Sc2InGaO6 (R3, rhombohedral) / MACE-MPA-0 (machine-learned potential) / formation energy per atom: -2.74 eV per atom
silver bismuthate (R-3, rhombohedral), uniaxial strain ε = +3.6% along [0001] / LDA / electronic DOS in a window of about ±0.2 eV centered on the Fermi energy: 0.634 states/eV per atom
AlBN2 (P3m1) / rSCAN / average electron effective mass: 0.93 m₀
MgCdGa2Al2O8 (Imm2, orthorhombic), uniaxial strain ε = -2% along [100] / HSE06@PBE / calculated smallest direct gap: 4.445 eV
HfZr3Se8 (Cmmm, orthorhombic) / r2SCAN / density ρ: 6.368 g cm⁻³ / mean nearest-neighbor separation: 2.800 Å / lattice parameter a: 9.716 Å / b: 13.20 Å / unit-cell parameter c: 4.408 Å / Se-site bond length averaged over the 4 nearest neighbours: 2.847 Å
InB3Sb4 (P-43m) / PBEsol / calculated bandgap energy: 0.00 eV
o-phosphorus pentoxide / LDA / calculated smallest direct gap: 5.321 eV
GaAlNAs (Pmm2, orthorhombic) / rSCAN / mean atomic volume: 16.0 Å³/atom
MgZnO2 (P-4m2, tetragonal), strained +1.8% in shear between [110] and [001] / PBEsol / calculated smallest direct gap: 1.637 eV; vs experiment: MgZnO2 (alloy, P63mc): band gap = 4.5 eV (film)
Al6As2PSb3 (Cm, monoclinic), strained +0.75% in shear between [100] and [010] / HSE06@PBE / calculated smallest direct gap: 1.060 eV
M'-YTaO4 (P2/c), +1% biaxial strain in the (100) plane, other dimensions held / PBEsol / orientationally averaged effective hole mass (harmonic average): 1.905 m₀ / E_strain: 2.273 meV atom⁻¹ / direction-averaged in-plane stress σip (positive for tension): 3.311 GPa
Zr3SiO8 (P-43m, cubic), uniaxial strain ε = +2.4% along [110] / r2SCAN / density ρ: 5.553 g cm⁻³ / mean nearest-neighbor separation: 1.902 Å / minimum distance from Zr to its nearest neighbors: 2.060 Å / d_max from Zr to its first coordination shell: 2.093 Å / average strain perpendicular to the loading direction: -0.753 %
ZrFeSi (Pnma) / PBE / lattice parameter a: 6.460 Å / b: 4.004 Å / unit-cell parameter c: 6.911 Å; vs experiment: a = 6.407 Å (Guinier powder X-ray diffraction, on the paper's own axes)
Ga2SeS, nanosheet / r2SCAN+D3(BJ) (remark: doubtful) / CBM depth below vacuum: 3.72 eV
LaAu (Cmcm, orthorhombic) / PBEsol / electronic DOS in a window of about ±0.2 eV centered on the Fermi energy: 0.725 states/eV per atom / mean carrier speed at the Fermi energy: 4.359 10⁵ m/s
SnGeSe2 (R-3m, rhombohedral) / PET-MAD-S 1.6 (machine-learned potential) / frequency of the lowest Γ-point optical mode (negative values denote imaginary frequencies): -77.10 1/cm
CoRuNi2Ge4 (Pm, monoclinic) / PBEsol / formation energy per atom: -0.34 eV per atom
BiAlO3 (R3m, rhombohedral), biaxially strained by +1% in the (0001) plane / PBEsol / average electron effective mass: 0.31 m₀
Cd2Zn2S3Se (P3m1, trigonal) / PBEsol / average electron effective mass: 0.12 m₀
NbMo (I4_1/amd, tetragonal) / rev-vdW-DF2 (remark: doubtful: it includes the strain energy of another functional's geometry) / energy relative to the ordered Cmmm structure: 0.667 meV atom⁻¹
Ge7C (P-43m), +3% biaxial strain in the (001) plane / PBEsol (remark: doubtful) / E_strain: 14.34 meV atom⁻¹
ScGa2AlN4 (P-42m, tetragonal), P = 4 GPa / PBEsol / lattice parameter a: 4.548 Å / unit-cell parameter c: 4.480 Å / density ρ: 4.792 g cm⁻³ / mean nearest-neighbor separation: 1.928 Å / minimum distance from Ga to its nearest neighbors: 1.953 Å / d_max from Ga to its first coordination shell: 1.953 Å
CoNi3Si8 (C2/m, monoclinic), biaxially strained by -2% in the (100) plane / GFN1-xTB (tight binding) / E_strain: 5.155 meV atom⁻¹ / direction-averaged in-plane stress σip (positive for tension): -2.645 GPa
Zn2HgS2Te (P3m1, trigonal) / PBEsol / frequency of the lowest Γ-point optical mode (negative values denote imaginary frequencies): 14.56 1/cm